PET-OMat-S (machine-learned potential) run on GePd8Si3 (Pm) finished: V/N = 14.7 Å^3/atom
GGA-PBEsol run on AsBaLi (P-6m2), +1.2% equibiaxial strain in (0001) finished: V/N = 26.8 Å^3/atom
SevenNet-l3i5 (machine-learned potential) run on HfSi2Zr (Pmc21) finished: V/N = 17.5 Å^3/atom
GGA-PBEsol run on strontium titanate (SrTiO3) (Amm2) finished: V/N = 11.8 Å^3/atom [lab value: SrTiO3 (Pm-3m): volume = 11.91 Å³/atom (diffraction)]
Stillinger-Weber (force field) run on Se3Te2Zn5 (Imm2), under uniaxial strain of -1% in the [001] direction finished: V/N = 24.9 Å^3/atom
MACE-MPA-0 (machine-learned potential) run on Pb2GeTe3 (P3m1) (remark: doubtful) finished: V/N = 32.6 Å^3/atom
PET-OMAD-S (machine-learned potential) run on AlMo2N6Zr3 (P3m1), under uniaxial strain of +3% in the [0001] direction finished: V/N = 10.8 Å^3/atom
GGA-PBE run on yttrium orthoaluminate (YAlO3) (R-3c) finished: V/N = 10.4 Å^3/atom [lab value: YAlO3 (P63/mmc): volume = 12.34 Å³/atom (diffraction)]
PET-OMat-S (machine-learned potential) run on CuLaZn (Imm2) finished: V/N = 21.3 Å^3/atom
GGA-PBEsol run on CoLi2Mn3O8 (R3m), -0.5% equibiaxial strain in (0001) finished: V/N = 9.4 Å^3/atom
PET-MAD-S 1.6 (machine-learned potential) run on GeSiTaZr (Pmm2) finished: V/N = 17.5 Å^3/atom
GGA-PBEsol run on orthorhombic-I hafnium oxide finished: V/N = 11.3 Å^3/atom [lab value: volume = 11.04 Å³/atom (diffraction)]
GGA-PBE run on spinel magnesium gallate (Fd-3m), pressure: 6 GPa finished: V/N = 10.6 Å^3/atom
MACE-MPA-0 (machine-learned potential) run on AsGaInP (Pc), P1 configuration, 50% heteroatomic pairs finished: V/N = 25.0 Å^3/atom
GGA-PBEsol run on Cs3Bi2 (C2/c), -1% uniaxial strain along [100] finished: V/N = 49.4 Å^3/atom [lab value: unstrained Cs3Bi2 (C2/c): volume = 50.91 Å³/atom (293 K, diffraction)]
PBEsol+SOC run on Pb3C2Ge (P3m1), at 2 GPa finished: V/N = 21.2 Å^3/atom
GGA-PBEsol run on potassium cobalt fluoride (KCoF3) (P4/mmm), under uniaxial strain of -1% in the [100] direction finished: V/N = 13.0 Å^3/atom [lab value: unstrained KCoF3 (Pm-3m): volume = 13.49 Å³/atom (diffraction)]
GGA-PBEsol run on GeO8Ti3 (Cm), -3% equibiaxial strain in (100) finished: V/N = 11.0 Å^3/atom
PET-MAD-S 1.6 (machine-learned potential) run on GePt2 (P63/mmc) (remark: doubtful: it relaxed to a cell whose proportions differ from the given one's by over 8%) finished: V/N = 15.3 Å^3/atom
GGA-PBE run on Br6MgPbRb2 (P4/mmm), pressure: 1.5 GPa finished: V/N = 35.2 Å^3/atom
SCAN run on SeTe3Zn4 (P3m1) (remark: doubtful: the cell isn't fully relaxed) finished: V/N = 26.7 Å^3/atom
rev-vdW-DF2 run on MoPtTi2 (Fm-3m) finished: V/N = 15.3 Å^3/atom
GGA-PBEsol run on PdSn (Pnma), +1% biaxial strain in the (100) plane finished: V/N = 19.1 Å^3/atom [lab value: unstrained PdSn (Pnma): volume = 18.74 Å³/atom (diffraction)]
GGA-PBE run on AgO4Pt2Sb (Immm) finished: V/N = 14.0 Å^3/atom